Within DFT-LDA, Hf2S3Se (space group Pm) (-2.25% biaxial strain in the (100) plane) (remark: doubtful: the gap is so narrow that the bands may be crossed or inverted) is found to have a theoretical band gap of 0.05 eV.

Within HSE06 hybrid DFT, Zr3Cu (space group P4/mmm, tetragonal) is found to have a theoretical band gap of 0.00 eV.

Within HSE06 hybrid DFT, beta-tungsten(VI) oxide (space group Pbcn, orthorhombic) (-0.5% uniaxial strain along [100]) is found to have a theoretical band gap of 2.68 eV. Experimentally, WO3 (P21/c) has a band gap of 2.7 eV (n-type).

Within MS0, CaPdAlSi2 (space group I-4m2, tetragonal) (+1.2% biaxial strain in the (100) plane) is found to have a theoretical band gap of 0.00 eV.

Within DD-PBE0, BAl4As4Sb (space group I-4m2, tetragonal) (+1.5% shear strain between [100] and [001]) is found to have a theoretical band gap of 0.87 eV.

ScSCl (space group P-6m2, hexagonal) was studied in r²SCAN+D3(BJ), where its theoretical band gap equals 1.68 eV.

BaZnCd (space group C2/m, monoclinic) was studied in HISS, where its theoretical band gap equals 0.00 eV.

Within HISS, LaCuGa3 (space group Fmm2, orthorhombic) is found to have a theoretical band gap of 0.00 eV. In experiments on LaCuGa3 (I4mm), the band gap is 0 eV (a metal, no gap).

RaCaSe2 (space group R-3m) was studied in r2SCAN meta-GGA, where its theoretical band gap equals 2.36 eV.

Within HSE06 hybrid DFT, CsKRb2Li4Te4 (space group I4mm, tetragonal) (+1.5% biaxial strain in the (001) plane, other dimensions held) is found to have a theoretical band gap of 3.01 eV.

Al4NPSbAs (space group I-4) was studied in HSE06 hybrid DFT, where its theoretical band gap equals 1.42 eV.

Within DFT (PBEsol), TiPtAl2 (space group P4/mmm, tetragonal) (on the lattice of TiCuAl2) is found to have a theoretical band gap of 0.00 eV.

Within DFT (PBEsol), Sr3PbSe4 (space group P4/mmm, tetragonal) (+1% biaxial strain in the (001) plane) is found to have a theoretical band gap of 1.24 eV.

Within PBEsol+D3(BJ), NaLiTeO4 (space group I-4, tetragonal) (+2.4% uniaxial strain along [110]) is found to have a theoretical band gap of 2.76 eV.

Within HISS, VGeP (space group P4/nmm) (on the lattice of TaGeP) is found to have a theoretical band gap of 0.00 eV.

Within OFR2, NbMo5 (space group Cmmm, orthorhombic) (on the lattice of VMo5) is found to have a theoretical band gap of 0.00 eV.

Within SCAN0, CdZn2O3 (space group P3m1, trigonal) is found to have a theoretical band gap of 2.31 eV.

Al3BN4 (space group P-43m, cubic) (-0.5% biaxial strain in the (110) plane) was studied in LDA (VWN), where its theoretical band gap equals 3.25 eV.

PdNi2Ga (space group P4/mmm, tetragonal) (+1.6% biaxial strain in the (110) plane, other dimensions held) was studied in DFT (PBEsol), where its theoretical band gap equals 0.00 eV.

β-Cr2N (space group P-31m) was studied in rSCAN, where its theoretical band gap equals 0.00 eV. Experimentally, it has a band gap of 0 eV (metallic, no gap).

cadmium diarsenide (CdAs2) (space group I4122, tetragonal) (at 4.5 GPa) was studied in DFT (PBEsol), where its theoretical band gap equals 0.16 eV. When CdAs2 (I4122) at ambient pressure is measured, the band gap is 1.0 eV (approximate value, crystalline).

AsSb3STe5 (space group R3m, rhombohedral) was studied in r²SCAN+rVV10, where its theoretical band gap equals 0.44 eV.

vacancy-ordered double perovskite Rb2SnCl6 (space group Fm-3m) was studied in PBEsol+SOC, where its theoretical band gap equals 2.42 eV. As measured, it has an optical gap of 4.42 eV (powder, diffuse reflectance).

Sr3In4O9 (space group R32) was studied in HSE06 hybrid DFT, where its theoretical band gap equals 3.03 eV.